Computed values

compound, symmetry, functional, result, experiment
YCuGa3, "I4mm, tetragonal", r²SCAN, nearest neighbours (Cu–Ga) 2.33 Å; nearest neighbours (Y–Ga) 3.05 Å, -
C14H10N2NiO4S4, P-1, HSE, calculated band gap 1.85 eV, -
Fe7(AsO4)6, "P-1, triclinic", r2SCAN+U shifted to the HSE06 gap, refractive index at 589 nm (at 39° from a) 1.97; refractive index at 589 nm (at 15° from b) 2.02; refractive index at 589 nm (at 33° from c) 2.04, -
Y2NiAuAl4, "Amm2, orthorhombic", r²SCAN, plasma frequency 3.56 eV; rms Fermi velocity 6.48 ×10⁵ m/s; resistivity times mean free path 25.6 ×10⁻¹⁶ Ω m²; lowest plasma frequency 2.61 eV; highest plasma frequency 4.19 eV; resistivity times mean free path along best axis 18.5 ×10⁻¹⁶ Ω m², -
InGe2TaO8, I-4m2, r²SCAN, electron mass (in the ab plane) 0.40 m_e; electron mass (along c) 0.34 m_e, -
ScSi (scandium monosilicide), "Cmcm, orthorhombic", r²SCAN, elastic constant (C44) 92.7 GPa; elastic constant (C55) 96.7 GPa; elastic constant (C66) 70.6 GPa, -
Cr2RhPt9, "P4/mmm, tetragonal", r²SCAN, elastic constant (C11) 337 GPa; elastic constant (C12) 200 GPa; elastic constant (C13) 196 GPa; elastic constant (C33) 335 GPa; elastic constant (C44) 102 GPa; elastic constant (C66) 106 GPa, -
MgHf3, "I4/mmm, tetragonal", r²SCAN, nearest neighbours (Hf–Hf) 3.10 Å; nearest neighbours (Mg–Hf) 3.10 Å, -
Zr2PdH2, "I4/mmm, tetragonal", r²SCAN, permittivity at 633 nm (ε1) -4.0; permittivity at 633 nm (ε2) 9.2, -
La6GeAs3P2, "C2/m, monoclinic", r2SCAN+rVV10, reflectance (450 nm) 28 %; reflectance (550 nm) 30 %; reflectance (633 nm) 31 %; reflectance (650 nm) 31 %, -
SrPtSn4, Cmcm, r²SCAN, interband ε2 (3 eV) 12; interband ε2 (5 eV) 6.3, -
C6H15NO4, "C2, monoclinic", r2SCAN+rVV10, volume 7.8 Å³/atom, "volume 8.24 Å³/atom (173 K, diffraction)"